First-principles data

* LaPdBi (F-43m): SCAN shear modulus of a randomly oriented polycrystal 37.7 GPa, polycrystalline Young's modulus E 97.5 GPa, ν_iso 0.295, elastic constant C11 143 GPa, elastic constant C12 47.0 GPa, elastic constant C13 47.0 GPa; vs experiment: Young's modulus 83 GPa (half-Heusler, polycrystal, spark plasma sintered, PEM)
* alpha-aluminium hydride: optB86b-vdW a 4.416 Å, cell parameter along the c axis 11.836 Å; vs experiment: a = 4.449, c = 11.804 Å (powder)
* half-Heusler zirconium nickel stannide, geometry: r2SCAN: mTASK computed smallest direct gap 1.44 eV; vs experiment: smallest direct gap 1.0 eV (half-Heusler, single crystal, optical reflectivity with Kramers-Kronig analysis)
* half-Heusler lithium zinc nitride: vdW-DF3-opt2 a 4.881 Å; vs experiment: a = 4.877 Å (C1_b, ordered)
* double perovskite WCoBa2O6: r2SCAN0 a 8.080 Å; vs experiment: a = 8.106 Å (cubic double perovskite, rock-salt ordered, 300 K, neutron powder diffraction)
* hetaerolite (zinc manganese oxide): HSEsol (remark: without LO-TO splitting) highest optical phonon frequency at Γ 709 cm⁻¹; vs experiment: highest zone-centre phonon 679 cm⁻¹ (tetragonal spinel, ceramic, 300 K, micro-Raman scattering)
* gamma-cuprous iodide (F-43m, #216): revPBE shear modulus of a randomly oriented polycrystal 14.4 GPa, polycrystalline Young's modulus E 37.7 GPa, ν_iso 0.309, elastic constant C11 44.2 GPa, elastic constant C12 27.3 GPa, elastic constant C13 27.3 GPa; vs experiment: C11 45.1 GPa (sphalerite), C12 30.7 GPa (sphalerite)
* cubic thallium vanadium sulfide (I-43m, #217): r2SCAN meta-GGA atomic volume 27.3 Å³/atom; vs experiment: volume 26.41 Å³/atom (diffraction)
* yellow indium monochloride: vdW-DF-cx enthalpy of formation -0.92 eV/atom; vs experiment: formation enthalpy -186.3 kJ/mol (298 K)
* K3Cr2P3S12 (P21/c): r2SCAN+D4 (remark: in its own antiferromagnetic order) net magnetization 0.00 μ_B/atom
* triclinic BaPdI4O12 (P1, #1): rVV10 computed band-gap energy 1.85 eV; vs experiment: band gap 1.97 eV (UV-vis diffuse reflectance)
* tetragonal CuBaTeF (P4/nmm, #129): vdW-DF2 atomic volume 25.4 Å³/atom
* zinc-blende CdS (F-43m), on the r2SCAN structure: RPA B_0 65 GPa; vs experiment: CdS (P63mc): bulk modulus 59 GPa
* monoclinic CdNa2Ge2S6 (Cc, #9), geometry: r2SCAN: DD-r2SCANH with spin-orbit coupling computed smallest direct gap 4.25 eV
* spinel iron thiochromite: revPBE a 9.998 Å; vs experiment: a = 9.995 Å (spinel)
* cubic Mo4GaS8: vdW-DF2 a 10.098 Å; vs experiment: a = 9.74 Å (diffraction)
* jadarite (LiNaHSiB3O8): revPBE+D3 elastic constant C33 134 GPa, elastic constant C44 33.1 GPa, elastic constant C66 28.8 GPa
* MoSi2-type Hf2Cu (I4/mmm): HSEsol atomic volume 18.4 Å³/atom; vs experiment: volume 18.64 Å³/atom (diffraction)
* tetragonal Rh2GdSi2 (I4/mmm, #139): r2SCAN0 a 4.029 Å, cell parameter along the c axis 9.954 Å; vs experiment: a = 4.042, c = 9.986 Å (ThCr2Si2-type tetragonal, powder X-ray diffraction)
* orthorhombic Cu2Cs3I5 (Pnma, #62): vdW-DF3-opt2 enthalpy of formation -1.03 eV/atom
* tetragonal beryllium diiodide (I41/acd, #142): r2SCAN meta-GGA computed band-gap energy 4.60 eV
* cubic sodium iodide (Fm-3m, #225): LAK elastic constant C33 37.3 GPa, elastic constant C44 9.7 GPa, elastic constant C66 9.7 GPa; vs experiment: C44 7.33 GPa (single crystal, 300 K)
* monoclinic Tl2TeI6 (P21/c, #14): RPBE (remark: it relaxed far from the starting structure) enthalpy of formation -0.42 eV/atom
* CsBi3Se5 (Pnma): r2SCAN+D3 atomic volume 32.4 Å³/atom; vs experiment: volume 32.86 Å³/atom (293 K, diffraction)